DFT results

When ordered Sn<sub>0.25</sub>Ge<sub>0.375</sub>Si<sub>0.375</sub> (space group Cm) (-2% uniaxial strain along [100]) is calculated with DFT (PBEsol), the volume per atom is 23.9 A^3/atom.
We ran PET-OMAD-S (machine-learned potential) on MgLiAs (space group Pnma) and found that its volume per atom is 19.5 A^3/atom.
When GeC<sub>5</sub>Si<sub>2</sub> (space group Cm) (+2% uniaxial strain along [100]) is calculated with GFN1-xTB (tight binding), the volume per atom is 10.0 A^3/atom.
In experiments on ZrN (Fm-3m), the volume is 11.99 Å³/atom (diffraction). When rock-salt zirconium nitride is calculated with PW91, the volume per atom is 12.0 A^3/atom.
We ran EAM (force field) on CuPt<sub>2</sub> (space group I4/mcm) and found that its volume per atom is 13.7 A^3/atom.
When B2NP (space group P3m1) is calculated with MACE-MPA-0 (machine-learned potential), the volume per atom is 9.1 A^3/atom.
We ran MACE-MPA-0 (machine-learned potential) on BiRh<sub>2</sub>Zr<sub>2</sub>Sb (space group R3m) (+1% uniaxial strain along [0001]) and found that its volume per atom is 21.7 A^3/atom.
We ran DFT (PBEsol) on NiCoFe (space group I4mm) and found that its volume per atom is 10.6 A^3/atom.
We ran SevenNet-l3i5+D3(BJ) (machine-learned potential) on AgScSe<sub>2</sub> (space group R3m) and found that its volume per atom is 23.2 A^3/atom.
We ran PET-OMat-S (machine-learned potential) on ordered In<sub>0.5</sub>Al<sub>0.5</sub>N (space group P3m1) and found that its volume per atom is 13.2 A^3/atom.
In experiments on SnO2 (P42/mnm), the volume is 11.92 Å³/atom (diffraction). When SnO2 (space group P6422) is calculated with DFT (PBEsol), the volume per atom is 22.6 A^3/atom.
When ZrSi<sub>3</sub>O<sub>8</sub> (space group C222) is calculated with DFT (PBE), the volume per atom is 10.2 A^3/atom.
We ran optB88-vdW on W<sub>3</sub>NbSe<sub>6</sub>Te<sub>2</sub> (space group Pm) (+0.8% uniaxial strain along [010]) and found that its volume per atom is 23.4 A^3/atom.
Experimentally, BeO (P63mc) has a volume of 6.90 Å³/atom (diffraction). We ran PET-OMAD-S+D3(BJ) (machine-learned potential) on wurtzite beryllium oxide (space group P6<sub>3</sub>mc) and found that its volume per atom is 6.8 A^3/atom.
We ran GFN1-xTB (tight binding) on Ga2PAs (space group Pm) (+2.4% biaxial strain in the (010) plane) and found that its volume per atom is 24.0 A^3/atom.
When KScNb2O6 (space group P4/mmm) is calculated with DFT (PBEsol), the volume per atom is 12.5 A^3/atom.
Experiment gives CuNbO3 (C2/m) a volume of 13.54 Å³/atom (diffraction). When CuNbO3 (space group R-3c) is calculated with SevenNet-0+D3(BJ) (machine-learned potential), the volume per atom is 11.2 A^3/atom.
Experimentally, MnSn2 (I4/mcm) has a volume of 20.13 Å³/atom (diffraction). We ran DFT (r2SCAN) on manganese distannide (MnSn<sub>2</sub>) (space group Fddd) (remark: not the ground state; doubtful) and found that its volume per atom is 21.5 A^3/atom.
When TlAu3NI (space group P3m1) is calculated with PET-OMAD-S (machine-learned potential), the volume per atom is 26.4 A^3/atom.
We ran DFT (PBEsol) on PdCoSbAs (space group Pmm2) and found that its volume per atom is 16.7 A^3/atom.
We ran DFT (r2SCAN) on ordered ZnSn<sub>0.5</sub>Ge<sub>0.5</sub>O<sub>3</sub> (space group R3) and found that its volume per atom is 10.4 A^3/atom.
When Mo<sub>5</sub>ZrN<sub>6</sub> (space group C2/m) (+1.6% biaxial strain in the (001) plane) is calculated with PET-OMAD-S (machine-learned potential), the volume per atom is 10.4 A^3/atom.
Experimentally, SnNiCu2 (Fm-3m) has a volume of 13.26 Å³/atom (diffraction). When SnNiCu<sub>2</sub> (space group Fm-3m) is calculated with DFT (LDA), the volume per atom is 13.0 A^3/atom.
We ran DFT (PBEsol) on Ti<sub>3</sub>SiSe<sub>8</sub> (space group C2/m) (-1.6% biaxial strain in the (100) plane) and found that its volume per atom is 20.2 A^3/atom.
Experimentally, FeNi (P4/mmm) has a volume of 11.49 Å³/atom (diffraction). We ran DFT (PBE) on L10 FeNi and found that its volume per atom is 11.3 A^3/atom.
When H<sub>2</sub>Sb<sub>2</sub>ZrO<sub>6</sub> (space group P-3m1) is calculated with PBE+D3(BJ), the volume per atom is 15.2 A^3/atom.
We ran DFT (LDA) on L11 PtCu (space group R-3m) (-1% biaxial strain in the (0001) plane) and found that its volume per atom is 12.9 A^3/atom.
We ran PBE+D3(BJ) on WNbS<sub>2</sub>Se<sub>2</sub> (space group Pm) (+1.5% uniaxial strain along [010]) and found that its volume per atom is 19.4 A^3/atom.
When Ag<sub>2</sub>Ni (space group I4/mmm) is calculated with EAM (force field), the volume per atom is 15.5 A^3/atom.
When Heusler LiPd2Ge (space group Fm-3m) is calculated with DFT (LDA), the volume per atom is 13.1 A^3/atom.
When TiO2 (P42/mnm) is measured, the volume is 10.39 Å³/atom (diffraction). When bronze-phase titanium dioxide is calculated with GFN1-xTB (tight binding), the volume per atom is 10.6 A^3/atom.
We ran MACE-MPA-0 (machine-learned potential) on Ti<sub>2</sub>HF (space group P-4m2) (remark: doubtful: it relaxed to a cell whose proportions differ from the given one's by over 8%) and found that its volume per atom is 11.5 A^3/atom.